r2SCAN+rVV10 run on BaAl(BO3)F2 [P63/m] finished: compression modulus = 85 GPa
r2SCAN+rVV10 run on Zn2(AsO4)(OH) [P-1] finished: formation energy = -1.5 eV/atom [experiment: Zn2(AsO4)(OH) (Pnnm): formation enthalpy -1402 kJ/mol (powder, 298.15 K, acid-solution calorimetry in 5 N HCl)]